DFT results

r²SCAN+rVV10 gives rock-salt LaSb in Fm$\bar{3}$m, no. 225 a density of 6.21 g cm⁻³, an energy above the convex hull of competing phases of -270 meV per atom, an energy of cohesion of 5.03 eV/atom and a Fermi-level density of states of 0.07 per eV per atom. In the lab, it shows a cohesive energy of 913 kJ/mol (heats of formation).
HSE06 predicts that BiGaO$_{4}$ in Cmmm, no. 65 has a calculated lowest direct bandgap of 1.09 eV, a calculated band gap with SOC of 1.14 eV, a density of 8.156 g cm⁻³ and an energy above the convex hull of competing phases of 124 meV per atom.
r2SCAN predicts that Al$_{2}$Se$_{3}$ in Cc, no. 9 has a mean atomic volume of 25.4 A^3/atom. Measurements on it find a volume of 24.63 Å³/atom (diffraction).
r2SCAN predicts that L12 LuPt$_{3}$ has an incompressibility of 202 GPa.
r2SCAN gives 6H-Ba$_{3}$GdRu$_{2}$O$_{9}$ a largest atom-resolved magnetic moment of 6.81 μ_B, a magnetisation μ$_{0M}$ of 0.00 T and a FM stabilisation energy against the most favourable competing order of -27 meV per magnetic atom.
diffusion Monte Carlo on cohesion (with LDA's fixed nodes, against r²SCAN) gives Na6Be8O11 in P-1 a DMC correction to E$_{coh}$ of -0.11 eV/atom.
r²SCAN+U gives Y5V2O12 in P-1 a density of 5.07 g cm⁻³ and an energy above the convex hull of competing phases of 10 meV per atom.
r²SCAN+rVV10 gives AgPt2Se3 in P-3m1 a magnetization M of 0.00 μB per atom.
r2SCAN predicts that BaAl(BO$_{3}$)F$_{2}$ in P$\bar{6}$2c, no. 190 has an incompressibility of 79 GPa.
r2SCAN predicts that CaLaCuFeO6 in Pc has a largest atom-resolved magnetic moment of 2.73 μ_B, a magnetisation μ$_{0M}$ of 0.21 T, an absolute value of the spin polarization at E$_{F}$ of 100 % and a FM stabilisation energy against the most favourable competing order of -41 meV per magnetic atom.
HSE06 predicts that NaNbO$_{2}$ in P6$_{3}$/mmc, no. 194 has a calculated lowest direct bandgap of 2.42 eV.
r2SCAN gives W$_{2}$N$_{3}$ (13$\bar{2}$) in Cm, no. 8 a surface energy of 2.61 J/m2.
a photovoltaic cell's simulation (drift-diffusion, with HSE06's gap and AMSET on r²SCAN's bands) predicts that Mg$_{2}$Si$_{2}$AsP$_{3}$ in C2, no. 5 has an optical-to-electrical conversion efficiency under 638 nm laser irradiation of 0.40 %, a J–V curve fill factor at a laser wavelength of 638 nm of 73 %, a short-circuit current per unit incident power under 638 nm laser illumination of 4 mA/W and a PV cell open circuit voltage under laser light (λ = 638 nm) of 1.19 V.
r2SCAN predicts that C$_{2}$H$_{6}$TeI$_{2}$ (110) in C2/c, no. 15 has an ionization energy of 6.15 eV.
PBEsol gives BaAl$_{4}$ in I4/mmm, no. 139 a density of 3.55 g cm⁻³, an energy above the convex hull of competing phases of -90 meV per atom and a Fermi-level density of states of 0.26 per eV per atom. As measured, BaAl4 (I4/mmm) has a density of 3.54 g/cm³ (X-ray density).
r2SCAN gives beta-Ti3Au in Pm-3n an incompressibility of 145 GPa.
r2SCAN gives Na$_{3}$BS$_{3}$ in C2/c, no. 15 a mean atomic volume of 20.5 A^3/atom. Experiment gives Na3BS3 (C2/c) a volume of 20.90 Å³/atom (diffraction).
r²SCAN+rVV10 gives AlSiTe3 in P-31m a mean atomic volume of 29.2 A^3/atom.
a learned potential, quasi-harmonic to first order, on a structure that the potential relaxed and DFT didn't predicts that 3C-GaP has a MLIP-predicted CLTE at T = 300 K, averaged over the three axes of 4.6 ppm/K, a MLIP-predicted mean CLTE, 300 K to 1000 K of 5.4 ppm/K, a Grüneisen parameter γ at 300 K (MLIP) of 0.70, an α$_{V}$ K$_{T}$ (300 K, ML potential) of 1.24 MPa/K, a lattice thermal expansion coefficient (1/a)(da/dT) at 300 K with an ML potential of 4.6 ppm/K and a linear thermal expansivity parallel to b at T = 300 K (machine-learned force field) of 4.6 ppm/K. Measurements on GaP (F-43m) find a linear thermal expansion coefficient of 4.7 10⁻⁶/K (sphalerite), a Grüneisen parameter of 0.76 (high-temperature value, thermal expansion) and a linear thermal expansion coefficient of 5.3 10⁻⁶/K (zincblende, 300 K).
r2SCAN gives Ti$_{4}$AlGe$_{6}$Si in Pmm2, no. 25 a density of 6.01 g cm⁻³, an energy above the convex hull of competing phases of 29 meV per atom, an energy of cohesion of 4.64 eV/atom and a Fermi-level density of states of 0.25 per eV per atom.
r2SCAN gives ZnMn$_{3}$O$_{7}$ in R$\bar{3}$, no. 148 (remark: the magnetic order is undecided) a magnetization M of 0.82 μB per atom.
r²SCAN+rVV10 gives V$_{2}$O$_{3}$(SeO$_{4}$)$_{2}$ in C2/c, no. 15 a modulus of rigidity of 32 GPa and a Young's modulus of 78 GPa.
r2SCAN predicts that LiPr4Sn8 in Pmm2 has a mean atomic volume of 27.6 A^3/atom.
r²SCAN+rVV10 predicts that CsK2PrSb2O6 in P-3 has a modulus of rigidity of 22.7 GPa and a Young's modulus of 56.3 GPa.
r2SCAN gives LiAgF$_{4}$ in C2/c, no. 15 a magnetization M of 0.00 μB per atom.
r²SCAN+DMFT at 600 K with U = 3 eV and a fixed double counting, paramagnetic gives Heusler Co$_{2}$MnSn (u: 3.0, double counting: fixed, bands: r2scan, kelvin: 600) a gap in the paramagnetic DMFT spectral function of 0.0 eV, a max. long-lived local moment m$_{z}$ (DMFT, PM phase) of 3.40 μ_B and a largest DMFT instantaneous local moment m$_{inst}$ along the spin quantisation axis of 3.60 μ_B.
the RPA on formation and cohesion (on r²SCAN's orbitals) predicts that Sc$_{3}$IrC$_{4}$ in C2/m, no. 12 has an atomisation energy per atom within the random phase approximation (RPA) of 6.53 eV/atom and an E$_{f}$ (RPA) of -0.599 eV/atom.
r2SCAN gives Heusler LiNi$_{2}$Ge (210) in Fm$\bar{3}$m, no. 225 (ISPIN = 1) a vacuum work function of 3.85 eV.
r²SCAN+DMFT at 600 K gives ZnNi$_{2}$O$_{4}$ in I4$_{1}$/a, no. 88 a fraction of states at the poorer edge of the gap from a single magnetic species in dynamical mean-field theory of 54 %.
r2SCAN gives TiNiGa in P$\bar{6}$2m, no. 189 (remark: the magnetic order is undecided) a magnetization M of 0.05 μB per atom.
G0W0 with the Bethe-Salpeter equation (from r²SCAN) gives K$_{2}$HfO$_{3}$ in P6$_{3}$/mcm, no. 193 a calculated E$_{g}$^opt (G0W0+BSE) of 5.78 eV, a lowest direct excitonic transition energy from G₀W₀ and the Bethe–Salpeter equation of 5.78 eV and a calculated electron–hole binding energy counted in the optical gap E$_{opt}$ of 0.72 eV.
r2SCAN gives Cs$_{5}$AgO$_{2}$Te (100) in P4/mmm, no. 123 a surface energy of 0.19 J/m2.